Computed values

Ti4ZrN5 (No. 87), (001) face, 4.3 Å thick / CHGNet 0.3.0 (machine-learned potential) / γ_surf 0.81 J m-2
Ti2SSe2Te (No. 156), Sb_Ti (next to 3 Se and 3 Te), sublattice concentration 1/8 / rev-vdW-DF2 / unit-cell edge length a 3.503 Å / lattice parameter c 12.97 Å / average distance from the dopant site to its 6 nearest neighbors 2.915 Å / change in average atomic volume 2.066 %
Ni5Pd (No. 12), (100) face, 15.1 Å thick / DFT (PBE) (remark: doubtful: it includes the strain energy of another functional's geometry) / γ_surf 2.43 J m-2
CuZrSiP (No. 129) / DFT (PBEsol) / unit-cell edge length a 3.562 Å / lattice parameter c 9.354 Å / ρ_calc 5.984 g/cm³ / mean nearest-neighbor separation 2.498 Å / min. internuclear distance 2.396 Å [measured: a = 3.566, c = 9.421 Å (powder X-ray diffraction)]
Si2CGe (No. 25), Li_Si (next to 2 Ge and 2 Si), sublattice concentration 1/16 / DFT (PBEsol) / energy of substitution -1.27 eV
VCoAg (Imm2) / DFT (PBE) (remark: doubtful) / unit-cell edge length a 2.966 Å / b-axis lattice constant 3.117 Å / lattice parameter c 9.050 Å / ρ_calc 8.641 g/cm³ / mean nearest-neighbor separation 2.504 Å / min. internuclear distance 2.381 Å
GaP, thin (11-20)-oriented layer, roughly 8 angstroms thick / HSE06@PBE / theoretical minimum vertical band gap 2.649 eV
Ba2TiPbO6 (P4mm), neutral Ti interstitial, 30-atom cell / DFT (r2SCAN) / theoretical widest band gap in the vicinity of the Fermi level 1.628 eV / theoretical HOMO-LUMO gap 1.628 eV
WC-type NbN, (11-20) face, 5.9 Å thick / optB88-vdW / theoretical band gap Eg 0.00 eV [measured: bulk NbN (δ, cubic, Fm-3m): band gap 0 eV (a metal, no gap)]
BiSb3S3Te3, 2D sheet / DFT (PBE) / unit-cell edge length a 4.148 Å / b-axis lattice constant 7.183 Å / geometric thickness (center to center of the outermost atoms) 7.185 Å
CuPt-ordered GaAlAs2 (R3m), (11-20) surface, 10.2 Å film / HSEsol / theoretical minimum vertical band gap 1.702 eV
AlGaO3 (No. 155), Va_O^× (site 1 of 2), 40-atom supercell, referenced to the pure elements / DFT (PBEsol) / formation energy E_f 5.01 eV
CoRuGeSi (No. 4), (100) face, 4.6 Å thick / DFT (LDA) (remark: doubtful) / work function 4.81 eV
rock-salt LuBi (Fm-3m) / DFT (LDA) (remark: doubtful: it includes the strain energy of another functional's geometry) / formation energy per atom -0.77 eV/atom
ZnMgO2 (No. 160), Fe_Zn, in-plane biaxial strain of +3%, (0001) orientation (pseudocubic {111}), 1-in-7 substitution / DFT (PBE) / unit-cell edge length a 3.369 Å / lattice parameter c 15.61 Å / average distance from the dopant site to its 4 nearest neighbors 2.013 Å / change in average atomic volume 0.113 %
TaHf3Si8 (No. 21), Va_Hf^× (next to 2 Hf, 10 Si and 2 Ta), supercell size: 24 atoms / DFT (PBE) / near-Fermi-level density of states (DOS, window half-width ≈ 0.4 eV) 0.351 states/eV per atom
rock-salt NbC (Fm-3m), (110) surface, 9.4 Å film / DFT (PBEsol) / near-Fermi-level density of states (DOS, window half-width ≈ 0.2 eV) 0.417 states/eV per atom
Co8NbTa2Ti (No. 156), Nb_Ta^× (next to 12 Co, 1 Nb and 3 Ti), supercell size: 36 atoms / DFT (PBEsol) / near-Fermi-level density of states (DOS, window half-width ≈ 0.4 eV) 1.404 states/eV per atom / spin polarization near EF -7.46 % / net magnetic moment of the simulation cell (spin only) 9.645 Bohr magnetons / largest atomic spin magnetic moment 0.622 Bohr magnetons
PbGeSSe (No. 31), (100) face, 4.1 Å thick / revTPSS / ionization energy 4.75 eV
Ni2Ti2Li3O8 (No. 12) / BLYP / largest atomic spin magnetic moment 1.500 Bohr magnetons
Al, thin (11-20)-oriented layer, roughly 10 angstroms thick / DFT (PBE) / unit-cell edge length a 4.710 Å / b-axis lattice constant 4.951 Å / mean nearest-neighbor separation 2.776 Å / geometric thickness (center to center of the outermost atoms) 8.396 Å
CsI (No. 225), (110) face, 13.9 Å thick / DFT (PBEsol) / ionization energy 5.14 eV [measured: CsI (Pm-3m): ionisation energy 6.45 eV (photoelectric threshold)]
Fe (No. 225), (111) face, 17.7 Å thick / PW91 (remark: doubtful) / near-Fermi-level density of states (DOS, window half-width ≈ 0.2 eV) 1.789 states/eV per atom
TiAg2BaS4 (No. 23), Va_Ba^×, 32-atom supercell, referenced to the pure elements / DFT (r2SCAN) / formation energy E_f 6.51 eV
Ni2MgSn (Fm-3m) / DFT (PBE) / theoretical band gap Eg 0.00 eV
Ru2B3 (No. 194) / r2SCAN+D3(BJ)-ATM / formation energy per atom -0.36 eV/atom
Si6C5Ge (No. 1), Va_Si^× (site 4 of 6), supercell size: 24 atoms / DFT (LDA) / near-Fermi-level density of states (DOS, window half-width ≈ 0.4 eV) 0.152 states/eV per atom
half-Heusler BiPtLu / DFT (LDA) / unit-cell edge length a 6.514 Å / ρ_calc 13.92 g/cm³ / mean nearest-neighbor separation 2.821 Å / min. internuclear distance 2.821 Å [measured: a = 6.58 Å (half-Heusler (MgAgAs type), single crystal, X-ray diffraction)]
La4Sb3 (No. 220), Va_Sb^×, supercell size: 28 atoms / DFT (PBEsol) / near-Fermi-level density of states (DOS, window half-width ≈ 0.4 eV) 1.003 states/eV per atom
zircon-type ScPO4 (No. 141), (110) face, 9.3 Å thick / DFT (PBE) / ionization energy 7.85 eV
ZrTi2N3 (Immm), (001) surface, 18.4 Å film / DFT (PBEsol) / work function 3.42 eV
MoO3-II, N_O (site 2 of 3), sublattice concentration 1/24 / rVV10 / energy of substitution 4.49 eV